- LiH5TeO6 in P1, No. 1: r2SCAN+rVV10 average volume per atom 8.0 Å³ per atom
- U2O3Cl4 in C2/m, No. 12: r2SCAN+rVV10 average volume per atom 19.2 Å³ per atom
- Co6Fe3Ge3O16 in Cm, No. 8: r2SCAN+U average volume per atom 10.5 Å³ per atom
- La3CeO4Cl4 in P4mm, No. 99: r2SCAN+D3 average volume per atom 19.2 Å³ per atom
- Fe2CuGe2 in Pmma, No. 51: r²SCAN average volume per atom 13.5 Å³ per atom; vs experimental value: volume 13.39 Å³/atom (diffraction)
- ScNiB2 in Pnma, No. 62: GGA-PBE average volume per atom 10.4 Å³ per atom
- BaS2O3 in P21/m: r2SCAN+rVV10 average volume per atom 18.6 Å³ per atom
- HgAuSI in Pccm, No. 49: r2SCAN+rVV10 average volume per atom 32.8 Å³ per atom
- KVO2(OH) in Pm, No. 6: r2SCAN+rVV10 average volume per atom 10.1 Å³ per atom
- tungsten(VI) oxide in I4/mcm, No. 140: r²SCAN average volume per atom 13.3 Å³ per atom; vs experimental value: WO3 (P21/c): volume 13.24 Å³/atom (diffraction)
- Ra2MgMoO6 in R-3m, No. 166: r2SCAN+rVV10 average volume per atom 14.4 Å³ per atom
- RbCo3O6 in C2/m, No. 12: r2SCAN+U average volume per atom 13.7 Å³ per atom